DFT results

[BLYP] ordered PdPtGe0.5Si0.5 (P-6m2): mean density of states in a window of roughly ±0.2 eV centred on E_F = 0.556 states/eV per atom
[DFT (LDA)] Se (Pmc2_1), at 4.5 gigapascals (remark: doubtful): mean density of states in a window of roughly ±0.2 eV centred on E_F = 0.447 states/eV per atom, Fermi velocity averaged over the Fermi surface = 12.69 10⁵ m/s, relative enthalpy ΔH vs. the C2/m polymorph = 0.800 meV atom⁻¹
[DFT (LDA)] Y3TiO6 (P-62m): magnetic moment = 0.07 μB per atom
[DFT-PBE] BaSbCl (Cc) (remark: doubtful: the gap is so narrow that the bands may be crossed or inverted): calculated smallest valence-to-conduction band gap at the same k-point = 0.302 eV
[DFT (r2SCAN)] ZnHgH3F (Amm2): harmonic mean of the directional hole effective masses = 0.512 m_0
[HSE06@PBE] HfZr2SiO8 (C2/m), -3% uniaxial strain parallel to [100]: calculated smallest valence-to-conduction band gap at the same k-point = 4.588 eV
[DFT (r2SCAN)] CoPtNi2Si4 (Pm): average volume per atom = 12.6 Å³/atom
[CHGNet 0.3.0 (machine-learned potential)] Ni, +2.4% equibiaxial strain in (111): strain energy E_s = 11.68 meV atom⁻¹, half-trace of the in-plane stress tensor (compression negative) = 6.990 GPa
[DFT-PBE] TaSiC2 (P3m1): lowest ω_opt(Γ) (< 0 if imaginary) = 52.63 1/cm
[DFT-PBE] ordered Mg0.5Zn0.5Se (R-3m) (remark: doubtful): low-frequency dielectric constant = 49.4
[PET-OMAD-S (machine-learned potential)] Hf5Zr2C7 (C2/m): K_0 = 224 GPa
[DFT-PBE] Pd2Na (P63/mmc): average volume per atom = 18.4 Å³/atom
[DFT (r2SCAN)] RbCdF3 (Pm-3m), -2.25% equibiaxial strain in (110) (remark: doubtful): harmonic mean of the directional hole effective masses = 0.992 m_0
[DFT-PBEsol] tetragonal perovskite BaTiO3, +1.6% equibiaxial strain in (100) (remark: without LO-TO splitting): highest optical phonon frequency at Γ = 541 1/cm [experiment: unstrained BaTiO3 (P4mm): highest zone-centre phonon = 519 cm⁻¹ (polycrystal, Raman)]
[DFT-PBEsol] TiSe2, nanosheet, biaxial in-plane strain ε = +1.5%: workfunction = 5.39 eV
[DFT-PBEsol] Au: density of states at the Fermi energy = 0.281 states/eV per atom, Fermi velocity averaged over the Fermi surface = 13.39 10⁵ m/s, G_Hill = 24.46 GPa, E_Hill = 70.14 GPa, C12 = 166.8 GPa, C44 = 36.35 GPa [experiment: shear modulus = 28 GPa (hard), Young's modulus = 80 GPa (fcc, 298 K), C12 = 157 GPa (single crystal, 298 K, adiabatic), C44 = 45.4 GPa (single crystal, 0 K)]